BeAl2S4 (space group I-4, no. 82) / r²SCAN / net magnetic moment μ: 0.00 μB/atom
Ca2SiO4 (space group P2_1/c, no. 14) / r²SCAN / net magnetic moment μ: 0.00 μB/atom
Th2RhC2 (space group I4/mmm, no. 139) / r²SCAN / net magnetic moment μ: 0.00 μB/atom
YAuS2 (space group P6_3/mmc, no. 194) / r²SCAN+rVV10 / net magnetic moment μ: 0.00 μB/atom
tetragonal LiYO2 (space group I4_1/amd, no. 141) / r²SCAN / net magnetic moment μ: 0.00 μB/atom
ZrGeO4 (space group I41/a) / r²SCAN / net magnetic moment μ: 0.00 μB/atom
BiCuS2 (space group P3m1, no. 156) / r²SCAN / net magnetic moment μ: 0.00 μB/atom
GdIBrCl (space group P-1) / r²SCAN+D4 / net magnetic moment μ: 0.00 μB/atom
CdBeTe2 (space group I-42d, no. 122) / r²SCAN / net magnetic moment μ: 0.00 μB/atom
CsCu2Br3 (space group Cmcm, no. 63) / r²SCAN+rVV10 / net magnetic moment μ: 0.00 μB/atom
Zr2TcOs (space group Fm-3m, no. 225) / r²SCAN / net magnetic moment μ: 0.00 μB/atom
TiCu2Si2 (space group Immm, no. 71) / r²SCAN / net magnetic moment μ: 0.00 μB/atom
ordered Na0.2Li0.8 (space group I4/mmm, no. 139) / LDA / net magnetic moment μ: 0.00 μB/atom
Ca2Ir2Ge (space group Immm) / PBE / net magnetic moment μ: 0.00 μB/atom
CaSn2P2 (space group R-3m) / r²SCAN+rVV10 / net magnetic moment μ: 0.00 μB/atom
Ni4CdB4 (space group Immm, no. 71) / r²SCAN / net magnetic moment μ: 0.00 μB/atom
MgPdSn (space group Pnma, no. 62) / r²SCAN / net magnetic moment μ: 0.00 μB/atom
Cu4TiSe4 (space group P-43m) / r²SCAN / net magnetic moment μ: 0.00 μB/atom
La2Pt2InSnGe2 (space group Amm2, no. 38) / r²SCAN / net magnetic moment μ: 0.00 μB/atom
Sr2RhTaO6 (space group C2/m) / r²SCAN / net magnetic moment μ: 0.00 μB/atom
Al2TeO6 (space group Fddd, no. 70) / r²SCAN+rVV10 / net magnetic moment μ: 0.00 μB/atom
Cs2CdS2 (space group Ibam) / r²SCAN+rVV10 / net magnetic moment μ: 0.00 μB/atom
inverse spinel Mg2TiO4 (space group Imma, no. 74) / r²SCAN / net magnetic moment μ: 0.00 μB/atom
BaAcAl6 (space group Pmm2, no. 25) / r²SCAN / net magnetic moment μ: 0.00 μB/atom
YPd3Se4 (space group Pm-3n, no. 223) / r²SCAN+rVV10 / net magnetic moment μ: 0.00 μB/atom
UIrSi3 (space group I4mm) / r²SCAN / net magnetic moment μ: 0.00 μB/atom [experimental value: saturation moment per atom = 0.132 μB (single crystal, in a saturating field, along c, 2 K, magnetisation)]
Hf4Hg4C3 (space group R-3m, no. 166) / r²SCAN / net magnetic moment μ: 0.00 μB/atom
CaB4O7 (space group Pmn2_1, no. 31) / r²SCAN / net magnetic moment μ: 0.00 μB/atom
URh2B2C (space group I4/mmm, no. 139) / r²SCAN (remark: the magnetic order is undecided) / net magnetic moment μ: 0.00 μB/atom
Cs5ScTh(AsO4)4 (space group P3m1, no. 156) / r²SCAN / net magnetic moment μ: 0.00 μB/atom
Hf(HPO3)2 (space group P21/c) / r²SCAN+rVV10 / net magnetic moment μ: 0.00 μB/atom
Sr3(BO3)2 (space group R-3c, no. 167) / r²SCAN / net magnetic moment μ: 0.00 μB/atom